DFT results

Compound & Space group & Case & Theory & Remark & Maximum zone-center phonon frequency (no LO-TO splitting) [cm⁻¹] & experiment \\
\hline
cubic chromium mononitride & - & - & PBEsol & not the ground state; without LO-TO splitting & 286 & CrN (Fm-3m): highest zone-centre phonon = 403 cm⁻¹ (film, 300 K, far-infrared ellipsometry) \\
ZrNb2SiO8 & Pmm2 & - & PET-OMat-S (machine-learned potential) & without LO-TO splitting & 669 & - \\
SnGeSi6 & R3m & biaxial ε_∥ = +3.6%, (0001) plane & r2SCAN & without LO-TO splitting & 468 & - \\
CdPbH4 & P4/mmm & - & LDA & without LO-TO splitting & 886 & - \\